Task: estimate the r²SCAN result for MnCo<sub>4</sub> intermetallic (space group I4/m).
Answer: unit-cell edge length a 5.550 angstrom, cell length c 3.717 angstrom, calculated density 8.433 g/cm³, average nearest-neighbor distance 2.430 angstrom and smallest interatomic separation 2.410 angstrom

Q: What does r²SCAN give for LaPt<sub>2</sub>Ni<sub>3</sub> intermetallic (space group P6/mmm)?
A: The unit-cell edge length a is 5.194 angstrom, the cell length c is 4.158 angstrom, the calculated density is 12.05 g/cm³, the average nearest-neighbor distance is 2.636 angstrom and the average distance from La to its 18 nearest neighbors is 3.217 angstrom.

Q: What does r²SCAN give for Zn<sub>Mg</sub> in MgScZrIr intermetallic (space group F-43m) (1 in every 8 substituted)?
A: The unit-cell edge length a is 6.683 angstrom, the doped-site bond distance d<sub>avg</sub>, averaged over the 8 nearest neighbours is 2.837 angstrom and the ΔV<sub>atom</sub>/V<sub>atom</sub> is -0.696 %.

Q: What does GGA-PBEsol give for Cd substituting for In in U2Pt2In (space group P4/mbm) (25% Cd) (remark: not the ground state)?
A: The unit-cell edge length a is 7.685 angstrom, the cell length c is 3.575 angstrom, the doped-site bond distance d<sub>avg</sub>, averaged over the 14 nearest neighbours is 3.292 angstrom and the ΔV<sub>atom</sub>/V<sub>atom</sub> is -0.155 %.

Task: estimate the r²SCAN result for the scandium molybdenum nitride Sc<sub>5</sub>MoN<sub>6</sub> (space group C2/m).
Answer: unit-cell edge length a 5.443 angstrom, b 9.415 angstrom and cell length c 5.448 angstrom

Q: What does GGA-PBEsol give for CuCr2Se4 (space group Fd-3m)?
A: The unit-cell edge length a is 10.23 angstrom, the calculated density is 6.000 g/cm³, the average nearest-neighbor distance is 2.385 angstrom and the average distance from Cu to its 4 nearest neighbors is 2.346 angstrom.
Experiment gives it a = 10.357 Å (spinel, normal spinel) and a density of 5.818 g/cm³ (spinel, ceramic, X-ray density).

Task: estimate the r²SCAN result for Ga<sub>Au</sub> in AuAg<sub>2</sub> intermetallic (space group Fddd) (1 in every 8 substituted).
Answer: unit-cell edge length a 5.811 angstrom, b 5.810 angstrom, cell length c 24.57 angstrom, doped-site bond distance d<sub>avg</sub>, averaged over the 12 nearest neighbours 2.889 angstrom and ΔV<sub>atom</sub>/V<sub>atom</sub> -0.473 %

Task: estimate the r²SCAN result for Sr2Zn3SnGe4 (space group P-4m2).
Answer: unit-cell edge length a 4.599 angstrom and cell length c 10.42 angstrom

Task: estimate the r²SCAN result for SnGe<sub>2</sub>Si<sub>4</sub> (space group P1).
Answer: unit-cell edge length a 3.980 angstrom, b 6.925 angstrom and cell length c 12.04 angstrom

Q: What does r²SCAN+rVV10 give for Mn<sub>2</sub>GeI<sub>6</sub> (space group P-31m) (remark: not the ground state)?
A: The unit-cell edge length a is 7.208 angstrom, the cell length c is 6.838 angstrom, the calculated density is 5.094 g/cm³, the average nearest-neighbor distance is 2.914 angstrom and the avg. interlayer spacing is 6.838 angstrom.

Task: estimate the r²SCAN+D3(BJ) result for Sb<sub>Se</sub> (site 6 of 6) in ordered Hf<sub>0.5</sub>Ti<sub>0.5</sub>S<sub>0.5</sub>Se<sub>1.5</sub> (space group P3m1) (1 in every 18 substituted).
Answer: unit-cell edge length a 3.613 angstrom, cell length c 24.14 angstrom, doped-site bond distance d<sub>avg</sub>, averaged over the 3 nearest neighbours 2.890 angstrom and ΔV<sub>atom</sub>/V<sub>atom</sub> -0.258 %

Task: estimate the r²SCAN result for Ti<sub>W</sub> in ordered ZrW<sub>0.5</sub>Mo<sub>1.5</sub> (space group R-3m) (1 in every 4 substituted).
Answer: unit-cell edge length a 5.351 angstrom, cell length c 13.29 angstrom, doped-site bond distance d<sub>avg</sub>, averaged over the 6 nearest neighbours 2.706 angstrom and ΔV<sub>atom</sub>/V<sub>atom</sub> 0.098 %

Task: estimate the HSE06+D3 result for InAlS2Se (space group Cmc21).
Answer: unit-cell edge length a 3.838 angstrom, b 19.88 angstrom, cell length c 6.184 angstrom, calculated density 4.010 g/cm³, average nearest-neighbor distance 2.331 angstrom and average distance from In to its 6 nearest neighbors 2.650 angstrom

Q: What does r²SCAN give for a 2D form of hafnium sulfide HfS<sub>2</sub>?
A: The unit-cell edge length a is 3.639 angstrom and the z<sub>max</sub> − z<sub>min</sub> of the atomic positions is 2.859 angstrom.

Task: estimate the HSE06+D3 result for Sb<sub>2</sub>STe<sub>2</sub> (space group Pm).
Answer: unit-cell edge length a 7.377 angstrom, b 4.138 angstrom, cell length c 10.30 angstrom, calculated density 5.744 g/cm³, average nearest-neighbor distance 2.732 angstrom and lattice parameter β (conventional cell) 102.7 degrees

Q: What does r²SCAN+rVV10 give for ordered W<sub>0.5</sub>Mo<sub>0.5</sub>Se<sub>0.5</sub>Te<sub>1.5</sub> (space group Pmm2)?
A: The unit-cell edge length a is 3.483 angstrom, the b is 14.00 angstrom and the cell length c is 6.027 angstrom.

Task: estimate the r²SCAN result for Ta<sub>Sn</sub> in Cu<sub>3</sub>Sn intermetallic (space group P6<sub>3</sub>/mmc) (1 in every 6 substituted).
Answer: unit-cell edge length a 5.464 angstrom, cell length c 4.309 angstrom, doped-site bond distance d<sub>avg</sub>, averaged over the 12 nearest neighbours 2.682 angstrom and ΔV<sub>atom</sub>/V<sub>atom</sub> -0.914 %

Q: What does r²SCAN give for IrRhZnAl intermetallic (space group F-43m)?
A: The unit-cell edge length a is 5.974 angstrom, the calculated density is 12.07 g/cm³, the average nearest-neighbor distance is 2.587 angstrom and the smallest interatomic separation is 2.587 angstrom.

Task: estimate the r²SCAN result for C<sub>N</sub> in α-Li<sub>3</sub>N (1 in every 8 substituted).
Answer: unit-cell edge length a 3.653 angstrom, cell length c 3.868 angstrom, doped-site bond distance d<sub>avg</sub>, averaged over the 8 nearest neighbours 2.114 angstrom and ΔV<sub>atom</sub>/V<sub>atom</sub> 2.715 %

Task: estimate the r²SCAN result for Ta<sub>Ti</sub> in Ti<sub>2</sub>W intermetallic (space group P-3m1) (1 in every 36 substituted).
Answer: unit-cell edge length a 4.490 angstrom, cell length c 2.804 angstrom, doped-site bond distance d<sub>avg</sub>, averaged over the 14 nearest neighbours 2.955 angstrom and ΔV<sub>atom</sub>/V<sub>atom</sub> 0.181 %

Task: estimate the r²SCAN result for Hg<sub>Zn</sub> in ordered Cd<sub>0.75</sub>Zn<sub>0.25</sub>S (space group R3m) (1 in every 4 substituted).
Answer: unit-cell edge length a 4.088 angstrom, cell length c 40.25 angstrom, doped-site bond distance d<sub>avg</sub>, averaged over the 4 nearest neighbours 2.584 angstrom and ΔV<sub>atom</sub>/V<sub>atom</sub> 1.635 %

Q: What does r²SCAN give for Hf<sub>5</sub>Zn intermetallic (space group Cmmm)?
A: The unit-cell edge length a is 4.379 angstrom, the b is 13.02 angstrom and the cell length c is 4.366 angstrom.

Q: What does r²SCAN give for Au<sub>6</sub>Cu<sub>7</sub> intermetallic (space group R-3m)?
A: The unit-cell edge length a is 4.956 angstrom, the cell length c is 26.24 angstrom, the calculated density is 14.52 g/cm³, the average nearest-neighbor distance is 2.582 angstrom and the smallest interatomic separation is 2.475 angstrom.

Task: estimate the r²SCAN result for Ga<sub>Au</sub> in AuCu intermetallic (space group Pmma) (1 in every 16 substituted).
Answer: unit-cell edge length a 4.487 angstrom, b 2.815 angstrom, cell length c 4.579 angstrom, doped-site bond distance d<sub>avg</sub>, averaged over the 12 nearest neighbours 2.704 angstrom and ΔV<sub>atom</sub>/V<sub>atom</sub> -0.506 %

Q: What does HSE06 give for Hf<sub>Mg</sub> in magnesium telluride MgTe (space group F-43m) (1 in every 16 substituted)?
A: The unit-cell edge length a is 6.477 angstrom, the doped-site bond distance d<sub>avg</sub>, averaged over the 4 nearest neighbours is 2.853 angstrom and the ΔV<sub>atom</sub>/V<sub>atom</sub> is 0.636 %.

Q: What does r²SCAN give for Zr substituting for Ti (14-fold site) in Ti2Sn (space group P63/mmc) (1 in 24)?
A: The unit-cell edge length a is 4.744 angstrom, the cell length c is 5.638 angstrom, the doped-site bond distance d<sub>avg</sub>, averaged over the 14 nearest neighbours is 3.063 angstrom and the ΔV<sub>atom</sub>/V<sub>atom</sub> is 0.911 %.

Q: What does r²SCAN give for W<sub>Hf</sub> in ordered Hf<sub>0.5</sub>Zr<sub>0.5</sub>N (space group P-6m2) (1 in every 9 substituted)?
A: The unit-cell edge length a is 3.145 angstrom, the cell length c is 5.471 angstrom, the doped-site bond distance d<sub>avg</sub>, averaged over the 6 nearest neighbours is 2.216 angstrom and the ΔV<sub>atom</sub>/V<sub>atom</sub> is -0.961 %.

Task: estimate the r²SCAN+rVV10 result for the tin telluride Sn<sub>2</sub>Te<sub>3</sub> (space group C2/m).
Answer: unit-cell edge length a 7.363 angstrom, b 4.223 angstrom, cell length c 10.57 angstrom, calculated density 6.484 g/cm³, average nearest-neighbor distance 2.989 angstrom and average distance from Te to its 3 nearest neighbors 3.017 angstrom

Task: estimate the HSE06 result for Sb<sub>P</sub> in Na<sub>2</sub>BaMgP<sub>2</sub>O<sub>8</sub> (space group P-3) (25% Sb substitution).
Answer: unit-cell edge length a 5.399 angstrom, cell length c 7.129 angstrom, doped-site bond distance d<sub>avg</sub>, averaged over the 4 nearest neighbours 1.850 angstrom and ΔV<sub>atom</sub>/V<sub>atom</sub> 5.393 %

Task: estimate the GGA-PBEsol result for Al substituting for Co (next to 6 Co, 2 Ni and 4 Ru) in RuCo2Ni (space group Pmm2) (1 in 16).
Answer: unit-cell edge length a 2.516 angstrom, b 4.069 angstrom, cell length c 4.410 angstrom, doped-site bond distance d<sub>avg</sub>, averaged over the 12 nearest neighbours 2.549 angstrom and ΔV<sub>atom</sub>/V<sub>atom</sub> 0.791 %

Q: What does r²SCAN give for Heusler-type Mn<sub>3</sub>Si?
A: The unit-cell edge length a is 5.572 angstrom.
Experimentally, it has a = 5.72 Å (cubic AlFe3-type, powder, 300 K, X-ray diffraction).

Q: What does r²SCAN give for Re substituting for Cu (site 2 of 2) in Cu3SbSe4 (space group I-42m) (1 in 12)?
A: The unit-cell edge length a is 5.671 angstrom, the cell length c is 11.51 angstrom, the doped-site bond distance d<sub>avg</sub>, averaged over the 4 nearest neighbours is 2.338 angstrom and the ΔV<sub>atom</sub>/V<sub>atom</sub> is 2.180 %.